Computed values

At the DFT (r2SCAN) level, tetragonal Ti2CuAl intermetallic (P4/mmm) (biaxially strained by -1% in the (001) plane) shows a lattice constant a of 2.788 Å, a lattice constant c of 15.38 Å, a density of 5.172 g/cm³, a mean distance to the nearest neighbour of 2.724 Å, a shortest distance from Cu to its first shell of neighbours of 2.684 Å and a longest distance from Cu to its first shell of neighbours of 2.788 Å.

According to DFT (PBE), monoclinic Ru2CoNiSi8 (ruthenium cobalt nickel silicide) (C2/m) (biaxially strained by -1% in the (001) plane) has a lattice constant a of 13.93 Å, a lattice constant b of 3.806 Å, a lattice constant c of 6.430 Å, a density of 5.389 g/cm³, a mean distance to the nearest neighbour of 2.328 Å and a shortest distance from Si to its first shell of neighbours of 2.184 Å.

At the DFT (PBEsol) level, triclinic Te2Se7 (P1) (2 GPa) shows a lattice constant a of 6.611 Å, a lattice constant b of 6.640 Å, a lattice constant c of 6.674 Å, a density of 6.171 g/cm³, a mean distance to the nearest neighbour of 2.529 Å and a shortest distance from Se to its first shell of neighbours of 2.488 Å.

According to DFT (PBEsol), tetragonal hafnia (-1% [001] uniaxial strain) has a lattice constant a of 3.569 Å, a lattice constant c of 5.093 Å, a density of 10.78 g/cm³, a mean distance to the nearest neighbour of 2.071 Å, a shortest distance from Hf to its first shell of neighbours of 2.071 Å and a longest distance from Hf to its first shell of neighbours of 2.328 Å. As measured, unstrained HfO2 (phase not stated) has a density of 10.2 g/cm³.

At the DFT (PBE) level, a sheet of WMoSe4 (tungsten molybdenum selenide) shows a lattice constant a of 3.319 Å, a lattice constant b of 5.749 Å, a mean distance to the nearest neighbour of 2.543 Å, a height between the outermost atoms of 3.349 Å, a shortest distance from Mo to its first shell of neighbours of 2.542 Å and a longest distance from Mo to its first shell of neighbours of 2.547 Å.

According to DFT (PBE), orthorhombic ScCoSi (scandium cobalt silicide) (Pnma) has a lattice constant a of 6.443 Å, a lattice constant b of 3.991 Å and a lattice constant c of 6.834 Å. Experiment gives it a = 6.401 Å (powder, Guinier X-ray diffraction, on the paper's own axes).

According to DFT (PBE), monoclinic Ru4PtCu4Al3 intermetallic (Cm) (biaxially strained by +2% in the (001) plane) has a lattice constant a of 8.353 Å, a lattice constant b of 4.869 Å, a lattice constant c of 8.355 Å, a density of 9.396 g/cm³, a mean distance to the nearest neighbour of 2.446 Å and a shortest distance from Pt to its first shell of neighbours of 2.393 Å.

At the DFT (r2SCAN) level, trigonal Ga3Te2S (P-3m1) (33% unlike-species pairs, P-3m1 ordering) shows a lattice constant a of 4.019 Å, a lattice constant c of 9.734 Å, a density of 6.054 g/cm³ and a mean distance to the nearest neighbour of 2.788 Å.

According to DFT (PBE), monoclinic SnGe2Te3 (Cm) (biaxially strained by -1% in the (100) plane) has a lattice constant a of 19.06 Å, a lattice constant b of 4.275 Å, a lattice constant c of 4.467 Å, a density of 6.019 g/cm³, a mean distance to the nearest neighbour of 2.887 Å and a shortest distance from Te to its first shell of neighbours of 2.840 Å.

According to DFT (PBE), tetragonal HfNb4N5 (hafnium niobium nitride) (I4/mmm) (3 GPa) has a lattice constant a of 3.114 Å, a lattice constant c of 22.52 Å, a density of 9.436 g/cm³ and a mean distance to the nearest neighbour of 2.197 Å.

At the DFT (PBE) level, hexagonal Ni2Cr3CGe3 (P63/mcm) shows a lattice constant a of 6.971 Å and a lattice constant c of 5.060 Å.

At the PBE+D3(BJ) level, trigonal Se (P3221) (-1% uniaxial strain along [0001]) shows a lattice constant a of 4.065 Å, a lattice constant c of 5.082 Å, a density of 5.409 g/cm³, a mean distance to the nearest neighbour of 2.440 Å, a shortest distance from Se to its first shell of neighbours of 2.440 Å and a longest distance from Se to its first shell of neighbours of 2.440 Å. Measurements on unstrained Se (grey hexagonal, P3121) find a = 4.366, c = 4.959 Å. Measurements on unstrained Se (hexagonal chains, P3121) find a density of 4.81 g/cm³ (298 K).

According to DFT (PBE), tetragonal Sr2RuNbO6 (strontium ruthenium niobium oxide) (P4/mmm) (biaxially strained by -3% in the (001) plane) has a lattice constant a of 3.911 Å, a lattice constant c of 8.098 Å, a density of 6.236 g/cm³, a mean distance to the nearest neighbour of 2.106 Å, a shortest distance from Ru to its first shell of neighbours of 1.956 Å and a longest distance from Ru to its first shell of neighbours of 2.063 Å.

According to DFT (PBE), SnSiO4 (Cmmm) (-0.8% biaxial strain in the (100) plane) has a lattice constant a of 6.351 Å, a lattice constant b of 6.455 Å, a lattice constant c of 2.956 Å, a density of 5.776 g/cm³, a mean distance to the nearest neighbour of 1.851 Å and a shortest distance from Sn to its first shell of neighbours of 2.034 Å.

At the DFT (PBEsol) level, hexagonal tungsten disilicide shows a lattice constant a of 4.582 Å, a lattice constant c of 6.611 Å, a density of 9.946 g/cm³, a mean distance to the nearest neighbour of 2.565 Å and a shortest distance from W to another atom of 2.576 Å. Experimentally, it has a = 4.614, c = 6.414 Å (CrSi2 type, hexagonal, 300 K) and a density of 10.12 g/cm³ (CrSi2 type (C40), X-ray density).

At the DFT (r2SCAN) level, orthorhombic CdHgTe2 (cadmium mercury telluride) (Pmc21) shows a lattice constant a of 4.643 Å, a lattice constant b of 8.023 Å, a lattice constant c of 7.613 Å, a density of 6.654 g/cm³, a mean distance to the nearest neighbour of 2.841 Å and a shortest distance from Cd to its first shell of neighbours of 2.838 Å.